DFT (PBEsol) run on β-tritin tetranitride finished: volume = 16.6 Å³ per atom
DFT (PBEsol) run on Fe2AsO5 (Imma) finished: volume = 12.1 Å³ per atom
DFT (PBEsol) run on LaAlO3 (Imma), -1% uniaxial strain along [001] finished: volume = 10.7 Å³ per atom [lab value: unstrained LaAlO3 (Pm-3m): volume = 11.11 Å³/atom (diffraction)]
DFT (PBE) run on monoclinic Pd4GeSi3 (Pm, monoclinic), +3.6% biaxial strain parallel to (001) finished: volume = 16.1 Å³ per atom
PET-OMat-S (machine-learned potential) run on tetragonal La2IrCuSb4 (P-4m2, tetragonal) finished: volume = 25.4 Å³ per atom
PET-OMAD-S (machine-learned potential) run on hexagonal AgSn2 (P6/mmm, hexagonal), pressure: 4 GPa finished: volume = 22.0 Å³ per atom
DFT (PBEsol) run on monoclinic Ti3SnO8 (C2/m, monoclinic) finished: volume = 10.8 Å³ per atom
PBE+U run on tetragonal Gd2Pt7SiP3 (I-4m2, tetragonal) finished: volume = 17.2 Å³ per atom
MACE-MPA-0 (machine-learned potential) run on rhombohedral Na2TaNbO6 (R3, rhombohedral) finished: volume = 12.4 Å³ per atom
PBE+D3(BJ) run on pyrite-type platinum diarsenide finished: volume = 17.9 Å³ per atom [lab value: volume = 17.70 Å³/atom (diffraction)]
DFT (PBEsol) run on hexagonal In2GaFeTe6 (P-6m2, hexagonal) finished: volume = 29.6 Å³ per atom
DFT (PBE) run on tetragonal In2AgSn (P4/mmm, tetragonal) finished: volume = 24.0 Å³ per atom
DFT (PBE) run on orthorhombic Fe8Co5Pd3 (Cmm2, orthorhombic), +1.5% biaxial strain parallel to (001) finished: volume = 12.7 Å³ per atom
DFT (PBEsol) run on cubic Zn4TeO7 (F-43m, cubic) finished: volume = 13.2 Å³ per atom
DFT-LDA run on tetragonal magnesium monoxide (MgO) (P4/mmm, tetragonal) finished: volume = 15.1 Å³ per atom [lab value: MgO (Fm-3m): volume = 9.31 Å³/atom (296 K, diffraction)]
PBE+U run on monoclinic Bi4NiGa7O18 (P2, monoclinic) finished: volume = 13.5 Å³ per atom
DFT-LDA run on ScAlO3 (Pm-3m) finished: volume = 9.2 Å³ per atom [lab value: ScAlO3 (Pnma): volume = 9.30 Å³/atom (293 K, diffraction)]
PBEsol+SOC run on tetragonal titanium(IV) oxide (TiO2) (P42/nmc, tetragonal) finished: volume = 9.7 Å³ per atom [lab value: TiO2 (P42/mnm): volume = 10.40 Å³/atom (diffraction)]
LAK run on PdMnSb (I-4m2) (remark: not the ground state) finished: volume = 21.3 Å³ per atom [lab value: PdMnSb (F-43m): volume = 20.16 Å³/atom (diffraction)]
DFT-LDA run on rhombohedral In4GaSb5 (R3m, rhombohedral) finished: volume = 32.8 Å³ per atom
DFT (PBE) run on trigonal InAlPSb (P3m1, trigonal), +2% biaxial strain parallel to (10-10) finished: volume = 28.7 Å³ per atom
PET-OMAD-S (machine-learned potential) run on orthorhombic titanium monosilicide (TiSi) (Cmmm, orthorhombic) finished: volume = 14.1 Å³ per atom
DFT (PBEsol) run on cubic ZrCuHg2 (F-43m, cubic), +1% biaxial strain parallel to (001) finished: volume = 18.2 Å³ per atom [lab value: unstrained ZrCuHg2 (F-43m): volume = 21.07 Å³/atom (diffraction)]
PET-OMat-S (machine-learned potential) run on trigonal LiCu2 (P-3m1, trigonal) finished: volume = 12.2 Å³ per atom
DFT (PBEsol) run on tetragonal lithium calcium orthosilicate (Li2CaSiO4) (I-42m, tetragonal) finished: volume = 10.2 Å³ per atom [lab value: volume = 10.33 Å³/atom (diffraction)]
DFT-LDA run on monoclinic TaNbAl6 (C2/m, monoclinic), pressure: 4 GPa finished: volume = 14.8 Å³ per atom
DFT (PBE) run on monoclinic YScIn2N4 (Cm, monoclinic), -2% biaxial strain parallel to (100) finished: volume = 12.7 Å³ per atom
DFT (PBE) run on monoclinic HfSiN2O (Cm, monoclinic) finished: volume = 14.5 Å³ per atom
DFT (PBE) run on GaAl2AsSb2 (Imm2) finished: volume = 28.0 Å³ per atom
r2SCAN meta-GGA run on monoclinic Sn8Se7Te (C2/m, monoclinic) finished: volume = 27.9 Å³ per atom
MACE-MPA-0 (machine-learned potential) run on tetragonal Mn5CdS (P4/mmm, tetragonal) finished: volume = 13.9 Å³ per atom
r2SCAN meta-GGA run on trigonal GaAlP2 (P3m1, trigonal) finished: volume = 20.4 Å³ per atom